First-principles data

ThGeS (space group No. 139)
functional: PBEsol
remark: doubtful
DOS within ~0.2 eV of E_F: 0.250 states/eV per atom

HfSi4CGe4 (space group No. 160), at 2.5 GPa
functional: PBEsol
volume: 18.0 Å^3/atom

HfSnO4 (space group No. 51)
functional: r2SCAN
maximum distance from Sn to its first-shell neighbors: 2.066 Å

Sr2NbTiO6 (space group No. 123), -1% uniaxial strain along [001]
functional: PET-OMAD-S (machine-learned potential)
strain energy per atom: 1.298 meV/atom
stress along the uniaxial loading direction (positive for tension): -3.343 GPa

MgZn2O3 (space group No. 156), +0.75% biaxial strain in the (10-10) plane
functional: LDA
effective mass of electrons: 0.23 m_e

Ru2FeNi (space group C2/m)
functional: MACE-MPA-0 (machine-learned potential)
lowest optical-branch frequency at the BZ center (negative for an imaginary mode): 99.20 1/cm

Hf2Se3Te (space group P3m1)
functional: r2SCAN+D3(BJ)
ρ_calc: 7.531 g/cm3
avg. NN distance r_NN: 2.716 Å
cell length a: 3.705 Å
c lattice constant: 13.38 Å
mean Hf-site bond distance (CN = 6): 2.736 Å

Fe2Co3Pt3 (space group No. 115)
functional: EAM (force field)
Voigt–Reuss–Hill shear modulus: 54.32 GPa
Hill-averaged Young's modulus: 149.6 GPa
elastic constant C11: 242.4 GPa
elastic constant C12: 185.0 GPa
elastic constant C13: 184.9 GPa
elastic constant C33: 229.4 GPa

Hf4S4Te3Se, 2D form, on the lattice of Ti4S4Te3Se
functional: HSE06
calculated energy gap: 0.00 eV

Pt3PdSiGe3 (space group Pm)
functional: PBEsol
volume: 15.8 Å^3/atom

Mg2CuGeO4 (space group No. 8), +1.5% uniaxial strain along [001]
functional: optB88-vdW
volume: 10.7 Å^3/atom

WMoS4 (space group No. 187), -1% biaxial strain in the (0001) plane
functional: PBE+D3(BJ)
remark: without LO-TO splitting
highest optical phonon frequency at Γ: 471 1/cm

LaGaO3 (space group Imma), -2.4% biaxial strain in the (010) plane
functional: PET-MAD-S 1.6 (machine-learned potential)
strain energy per atom: 14.04 meV/atom
mean in-plane stress (negative in compression): -8.193 GPa

TiSiN2O (space group Cm)
functional: SevenNet-0 (machine-learned potential)
lowest optical-branch frequency at the BZ center (negative for an imaginary mode): 134.5 1/cm

B4 zinc(II) oxide, +0.75% uniaxial strain along [11-20]
functional: PBEsol
remark: without LO-TO splitting
highest optical phonon frequency at Γ: 528 1/cm
lab value: ZnO (P63mc): highest zone-centre phonon = 552 cm⁻¹ (the silent B1 mode, at 10 K, by inelastic neutron scattering, on a single crystal)

IrFe3 (space group No. 65), at 4 GPa
functional: PBEsol
calculated energy gap: 0.00 eV

Cu3PAs (space group Pmm2)
functional: PET-MAD-S 1.6 (machine-learned potential)
remark: without LO-TO splitting
highest optical phonon frequency at Γ: 364 1/cm

Hf2Zr3O10 (space group No. 166), +3% biaxial strain in the (0001) plane, other dimensions held
functional: RPBE
effective mass of electrons: 0.97 m_e

RbYS2 (space group R-3m), -1% biaxial strain in the (11-20) plane
functional: PBEsol
calculated lowest direct bandgap: 2.842 eV

Sn3Ge3N8 (space group No. 174), +2% uniaxial strain along [1-100], other dimensions held
functional: PBEsol
remark: doubtful
m_h* (harmonic average over directions): 1.639 m_e

Ga2AlP2As (space group No. 156)
functional: PBE
K_0: 73 GPa

BN (boron nitride), 2D form, +1.2% uniaxial strain along a shortest lattice vector
functional: PBE
lowest optical-branch frequency at the BZ center (negative for an imaginary mode): 805.6 1/cm

Li2AgSn (space group No. 216), at 10 GPa
functional: PBEsol
cell length a: 6.209 Å
ρ_calc: 6.673 g/cm3
avg. NN distance r_NN: 2.688 Å
shortest Ag–neighbor distance in the first coordination shell: 2.688 Å
maximum distance from Ag to its first-shell neighbors: 2.688 Å
relative change in volume ΔV/V_0: -12.44 %
lab value: Li2AgSn (F-43m) at ambient pressure: a = 6.552 Å (diffraction)

HfS2 (hafnium disulphide), 2D form
functional: MS2
m_h* (harmonic average over directions): 0.268 m_e

TlMnF3 (thallium manganese trifluoride) (space group No. 221), on the lattice of KMnF3
functional: PBE
Voigt–Reuss–Hill shear modulus: 26.04 GPa
Hill-averaged Young's modulus: 70.18 GPa
elastic constant C11: 118.3 GPa
elastic constant C12: 55.87 GPa
elastic constant C44: 23.06 GPa
maximum site-projected spin moment: 4.194 μB
lab value: unstrained TlMnF3 (cubic perovskite, Pm-3m): ordered moment = 4.9 μB (for Mn, 4.2 K, neutron diffraction)

CuF2 (cupric fluoride) (space group No. 61), +1% uniaxial strain along [100]
functional: r2SCAN+D3(BJ)
mean ε_trans: -0.412 %

In3PAs2 (space group P3m1)
functional: GFN1-xTB (tight binding)
volume: 27.5 Å^3/atom

NiPdGe2 (space group Pmn21), -4.5% biaxial strain in the (001) plane
functional: SevenNet-l3i5 (machine-learned potential)
strain energy per atom: 23.08 meV/atom
mean in-plane stress (negative in compression): -5.421 GPa

MgSc2O4 (space group Fd-3m)
functional: PBE
effective mass of electrons: 0.90 m_e

Au2PdInSn4 (space group P2/m), +1.5% biaxial strain in the (001) plane
functional: SCAN
DOS within ~0.2 eV of E_F: 0.409 states/eV per atom

InGa3Al2N6 (space group No. 8), +0.5% biaxial strain in the (001) plane
functional: PBE
maximum distance from In to its first-shell neighbors: 2.158 Å
out-of-plane strain normal to (001): -0.366 %

HfZrO4 (hafnium zirconate) (space group No. 7), +1% biaxial strain in the (010) plane
functional: r2SCAN
lowest optical-branch frequency at the BZ center (negative for an imaginary mode): 99.77 1/cm
mean electronic dielectric constant ε_∞: 4.681
long-wavelength index of refraction (isotropic average): 2.164